First-principles data

Compound & Symmetry & Theory & Result & experiment \\
\hline
TaRuRhAl & P4mm & DFT-PBEsol & elastic Debye temperature 387.4 K & - \\
ScSe & P6$_3$/mmc & PW91 & volume 20.8 Å³/atom & ScSe (Fm-3m): volume = 20.09 Å³/atom (diffraction) \\